Simulation summary

AgBrCl₃Ga (P1), uniaxial strain ε = -2% along [100] by HSE (remark: doubtful: two programs disagree under PBEsol) => lattice constant b 6.045 Å
O₈PSr₃V (R3m) by HSE => lowest optical phonon at the zone centre (negative if imaginary) -73.04 cm⁻¹
InLuO₈V₂ (I4̄m2) by HISS => computed smallest direct gap 5.214 eV
Ag₂MgSe₄Si (I4̄2m), uniaxial strain ε = +3% along [001] by HSE => lattice constant a 5.715 Å, lattice constant c 12.51 Å, density 4.745 g/cm³, mean distance to the nearest neighbour 2.428 Å, shortest distance from Se to its first shell of neighbours 2.291 Å, longest distance from Se to its first shell of neighbours 2.677 Å
β-cristobalite SiO2 (I-42d), +1.5% shear strain between [110] and [001] by r²SCAN (remark: without LO-TO splitting) => highest zone-center phonon 1138 cm-1 [experiment: unstrained SiO2 (rutile (stishovite), P42/mnm): highest zone-centre phonon = 967 cm⁻¹ (Raman scattering)]
LaSb₂Se₂Y₃ (Pm), biaxial ε_∥ = -0.5%, (100) plane by r²SCAN => volume 28 Å³/atom
antimony(V) oxide (Fdd2), biaxial ε_∥ = +1%, (001) plane by r²SCAN => energy relative to the unstrained cell 1.023 meV/atom
AuMoRu (I4mm) by OFR2 => formation energy 0.2 eV/atom
ordered In₀.₂₅Ga₀.₂₅Al₀.₅N (R3̄m), uniaxial strain ε = -2% along [0001] by GGA-PBEsol => volume 10 Å³/atom
AlGa₂NP₂ (I4̄m2), biaxial ε_∥ = -1.2%, (001) plane by PBEsol on HSE06 bands+SOC => electron mobility at 300 K (mean over directions) 923.0 cm²/(V s), electron mobility at 300 K (in the strained plane, on average) 871.6 cm²/(V s), electron mobility at 300 K (normal to the strained plane) 1026 cm²/(V s), hole mobility at 300 K (mean over directions) 133.3 cm²/(V s), hole mobility at 300 K (in the strained plane, on average) 152.8 cm²/(V s), hole mobility at 300 K (normal to the strained plane) 94.28 cm²/(V s)
Ca₂PdRh₃ (R3̄m), lattice parameters set to Ca₂Rh₃Ni values by optB88-vdW => density of states within about 0.2 eV of the Fermi level 0.720 states/eV per atom
CoPtF6 (R-3), -0.8% biaxial strain in the (10-10) plane by r2SCAN+rVV10 => magnetic moment 0.4 μB/atom